DFT (LDA) predicts that SnCo₂ (#194) (at 6 GPa) has a net magnetic moment μ of 0.37 μB/atom. As measured, SnCo2 (P63/mmc) at ambient pressure has a saturation moment per atom of 0.2667 μB (polycrystal, 10 K, magnetometry).
DFT (LDA) predicts that Al₂GaSc₂N₅ (#44) has a formation energy per atom of -1.61 eV atom⁻¹.
PBE+D3(BJ) gives ZnCu₂GeTe₄ (#121) (ε_biax = +0.8% in the (001) plane) (remark: doubtful) a density of states N(E) averaged over approximately E_F ± 0.2 eV of 0.108 states/eV per atom.
DFT-PBE gives SnSi6C7 (R3m) (-1.5% uniaxial strain along [11-20]) an electron effective mass of 0.43 m_e.
PBE+D3(BJ) gives 4H-SnS₂ a c33 of 30.77 GPa and a c44 of 11.43 GPa.
DFT-PBEsol predicts that GaAlN2 (R3m) (+3% biaxial strain in the (11-20) plane, other dimensions held) has an average nearest-neighbour interatomic distance of 1.943 Å, a shortest center-to-vertex distance in the N coordination polyhedron of 1.935 Å and a first-shell N bond distance (max.) of 2.008 Å.
PET-MAD-S 1.6 (machine-learned potential) gives AuSbAsI (P3m1) (at 2 GPa) a cell volume per atom of 25.3 Å3/atom.
HSE06@PBE predicts that CdZn2O3 (Cm) (+2% uniaxial strain along [010]) has a theoretical smallest valence-to-conduction band gap at the same k-point of 1.750 eV.
DFT-PBE predicts that WTaCN (#156) has a cell volume per atom of 10.8 Å3/atom.
revPBE gives WVSi (I4mm) a theoretical E_g of 0.00 eV.
DFT (LDA) predicts that hexagonal BN (+3% strain applied along the [11̄00] axis) has a cell volume per atom of 9.0 Å3/atom. Experimentally, unstrained BN (P63/mmc) has a volume of 9.04 Å³/atom (diffraction).
r2SCAN+D3(BJ) gives Cu₃AgO₂ (#64) (ε_biax = -2% in the (001) plane) a theoretical smallest valence-to-conduction band gap at the same k-point of 0.645 eV.
optB88-vdW gives ordered TiCl₁.₅I₁.₅ (#38) ([100] axis strained by +1%, remaining dimensions unchanged) (remark: doubtful) a density of states N(E) averaged over approximately E_F ± 0.2 eV of 0.518 states/eV per atom.
DFT (LDA) predicts that Al₃As₂Sb (#156) has a m_h* (harmonic average over directions) of 0.214 m_e.
PBE+D3(BJ) gives ordered ReSe₁.₂₅Te₀.₇₅ (#156) a cell volume per atom of 20.9 Å3/atom.
GFN1-xTB (tight binding) predicts that AlB₅N₆ (#38) (remark: doubtful: it relaxed to a cell whose proportions differ from the given one's by over 8%) has an electron effective mass of 1.28 m_e.